[GGA-PBE] Mn2Fe4HgGe [R-3m] (remark: not the ground state): calculated electronic band gap = 0.00 eV
[PW91] rutile TiO2 [No. 136], -2% (001) biaxial strain: calculated electronic band gap = 1.80 eV [measured: unstrained TiO2 (rutile, P42/mnm): band gap = 3.1 eV (nominal reported gap)]
[HSE06 hybrid DFT] 1T-ZrS2, in the ZrSe2 lattice: calculated electronic band gap = 1.92 eV [measured: unstrained ZrS2 (1T octahedral layered, P-3m1): band gap = 1.68 eV]
[HSE06 hybrid DFT] PbSnSSe [No. 160], under +6.75% shear between [1-100] and [0001]: calculated electronic band gap = 0.42 eV
[PW91] Pb2SnSe3 [No. 164], at p = 2 GPa: calculated electronic band gap = 0.00 eV [measured: Pb2SnSe3 (alloy, Fm-3m): band gap = 0.1 eV (film, doped, 2 K, infrared Landau-level magneto-spectroscopy)]
[r2SCAN meta-GGA] Bi2P2S3 [No. 166]: calculated electronic band gap = 0.00 eV
[HSEsol] cubic BaTiO3 [No. 221]: calculated electronic band gap = 3.19 eV [measured: band gap = 3.41 eV (thermal gap from high-temperature equilibrium conductivity (above 600 C), conductivity minimum vs PO2)]
[WC] Zr2SbSi3 [C2/m], on the lattice of Zr2GeSi3: calculated electronic band gap = 0.00 eV